Simulation summary

formula  symmetry  system  method  mean atomic volume [Å³ per atom]  experiment
RuAl₂  I4/mmm, #139  -  PET-MAD-S 1.6 (machine-learned potential)  13.8  -
PbHgSeTe  R3m, #160  at 1.5 GPa  r²SCAN  28.1  -
HBr phase III  -  -  rev-vdW-DF2  21.8  volume = 23.36 Å³/atom (diffraction)
ordered Sn₀.₂₅Si₀.₂₅Ge₀.₅  P3m1, #156  -  PET-MAD-S 1.6+D3(BJ) (machine-learned potential)  24.8  -
TiO₂-II  -  -0.5% uniaxial strain along [001]  LDA  9.9  unstrained TiO2 (P42/mnm): volume = 10.39 Å³/atom (diffraction)
TiHfCN  Cm, #8  -0.75% uniaxial strain along [010]  GGA-PBEsol  10.7  -
monoclinic InSe  -  +0.75% uniaxial strain along [010]  PBE+D3(BJ)  25.9  -
Fe2CoPd  P4/mmm  -1% biaxial strain in the (001) plane  EAM (force field)  12.4  -
EuB2C2  P42/mmc  -  PBE+U  11.8  -
ordered In₀.₂₅Ga₀.₅Al₀.₂₅Sb  R3m, #160  -  PET-OMAD-S (machine-learned potential)  30.1  -
ordered InGa₀.₅Al₀.₅S₃  P6̄m2, #187  -  MACE-MPA-0 (machine-learned potential)  21.2  -
double perovskite Sr₂AlTaO₆  -  -  PET-MAD-S 1.6+D3(BJ) (machine-learned potential)  11.7  -